Computed values

orthorhombic CO6Si2 [C222, no. 21] / DFT (PBE) (remark: doubtful) / hole mass (harmonic mean over directions): 2.469 m_e
Mg3Zn5O8 [P3m1], P3m1 order with 12% unlike pairs / rigid-ion Morse (force field) / volume: 11.8 Å³/atom
monoclinic aluminum trichloride [C2/m, no. 12] / PET-OMAD-S+D3(BJ) (machine-learned potential) / volume: 21.1 Å³/atom; vs expt.: volume 22.09 Å³/atom (diffraction)
tetragonal CsO12Os4Tl [I-4m2, no. 119] / r2SCAN meta-GGA / density of states within about 0.4 eV of the Fermi level: 0.528 states/eV per atom
monoclinic N3Sc2Y [C2/m, no. 12], (001) in-plane biaxial strain of +1.5% / DFT-LDA / energy relative to the unstrained cell: 7.445 meV/atom / mean in-plane stress, positive in tension: 6.474 GPa
rhombohedral Cu4Pt [R-3m, no. 166], (0001) in-plane biaxial strain of +1.5% / SevenNet-l3i5 (machine-learned potential) / volume: 13.2 Å³/atom
rhombohedral MoSeTe [R3m, no. 160] / rev-vdW-DF2 / energy of formation: -0.38 eV/atom
Ga2SiTe [P3m1] / PET-OMat-S+D3(BJ) (machine-learned potential) (remark: without LO-TO splitting) / top optical phonon: 370 cm-1
tetragonal bismuthyl bromide, -0.75% uniaxial strain parallel to [100] / rev-vdW-DF2 (remark: doubtful) / hole mass (harmonic mean over directions): 1.077 m_e
tetragonal In2PSb [P-4m2, no. 115], [100], [001] shear strain component = +3.6% / DFT (PBEsol) (remark: without LO-TO splitting) / top optical phonon: 280 cm-1
4H-silicon carbide, +1% uniaxial strain parallel to [0001] / DFT (PBEsol) / volume: 10.4 Å³/atom; vs expt.: unstrained SiC (R3m): volume 10.33 Å³/atom (diffraction)
Zn4As2Se [P-6m2] / rVV10 (remark: doubtful: it includes the strain energy of another functional's geometry) / energy of formation: -0.17 eV/atom
tetragonal Ca3Ge8La [P-4m2, no. 115] / r2SCAN meta-GGA / density of states within about 0.4 eV of the Fermi level: 0.293 states/eV per atom
tetragonal Mg2O6TiZr [P4/mmm, no. 123] / MACE-MPA-0 (machine-learned potential) / energy of formation: -2.59 eV/atom
orthorhombic BaO6Ru2Sr [Amm2, no. 38], +0.5% uniaxial strain parallel to [001] / DFT (PBEsol) / density of states within about 0.2 eV of the Fermi level: 0.648 states/eV per atom / energy relative to the unstrained cell: 0.138 meV/atom / uniaxial stress, positive in tension: 0.838 GPa
cubic AgInLi2 [F-43m, no. 216] / vdW-DF-C09 / volume: 17.2 Å³/atom; vs expt.: volume 17.74 Å³/atom (diffraction)